Computed values

crystal & symmetry & case & method & result & observed \\
\hline
Fe₅O₈ & C2/m & - & DFT-PBEsol & heat of formation -1.26 eV per atom & - \\
HfPtNiZn(1 0 0) & I4̄m2 & 9.9 Å film & HSEsol & workfunction 4.38 eV & - \\
Y₂PdAg & Fm3̄m & zinc dopant on a silver site, 1 in 8 & HSE12 & D(E) averaged from about 0.4 eV below to about 0.4 eV above EF 0.525 states/eV per atom & - \\
ST12 Ge(1 0 0) & - & 8.9 Å film, hydrogen-capped & optB88-vdW & calculated minimum direct band gap 1.172 eV & - \\
Li₂Ba₂ThS₅ & C2/m & - & SevenNet-l3i5 (machine-learned potential) & Voigt–Reuss–Hill shear modulus 18.08 GPa; modulus of elasticity (Hill average) 46.64 GPa; Poisson's ratio (Voigt–Reuss–Hill average) 0.290; longitudinal sound speed in the polycrystalline material 3.723 km s⁻¹; S-wave velocity of the polycrystalline material 2.025 km s⁻¹; elastic-constant Debye temperature TD 228.1 K & - \\
Pd₄PtNiGe₃ & P1 & neutral missing germanium atom (site 1 of 3), 27-atom cell, from the pure elements & SevenNet-0 (machine-learned potential) & defect formation enthalpy ΔHf 1.51 eV & - \\
Ag2AlBO4 & I-4 & (100) surface, 7.2 Å film & DFT (LDA) & CBM depth below vacuum 4.88 eV & - \\
SrSeO₃(0 0 1) & P2₁/m & 12.5 Å film & DFT-r2SCAN & VBM depth below vacuum 5.78 eV & - \\
CdGeN₂ & - & (010)-oriented film, about 14 Å thick (on the ordered crystal's own axes) & DFT-PBEsol & VBM depth below vacuum 5.87 eV & - \\
Pt2CuAl & P4/mmm & Mn substituting for Cu, 25% Mn & TM & D(E) averaged from about 0.4 eV below to about 0.4 eV above EF 0.257 states/eV per atom; spin polarisation in the vicinity of the Fermi level -18.81 %; net magnetic moment of the simulation cell (spin only) 4.184 μ_B; maximum atom-resolved spin moment 3.634 μ_B & - \\
Ga₂VPO₈ & P4̄ & - & DFT-HSE06 & calculated energy band gap 5.39 eV & - \\
Lu₂O₂Se(112̄0) & P6₃/mmc & 3.7 Å film & SCAN+rVV10 & VBM depth below vacuum 6.05 eV & - \\
Hf₂ZrNbN₄ & P6̄m2 & tungsten dopant on a zirconium site, 1 in 4 & HSEsol & D(E) averaged from about 0.4 eV below to about 0.4 eV above EF 0.280 states/eV per atom & - \\
cubic K₂GeF₆ & - & - & r²SCAN+rVV10 & heat of formation -3.03 eV per atom & K2GeF6 (P-3m1): formation enthalpy = -2603 kJ/mol (at 298 K, by solution calorimetry) \\
Ti₂Ni₂CuAl₅(1 0 0) & P4/mbm & 17.4 Å film & MVS & workfunction 4.51 eV & - \\
InAlGaP₂As & C2 & - & PET-OMAD-S (machine-learned potential) & heat of formation -0.35 eV per atom & - \\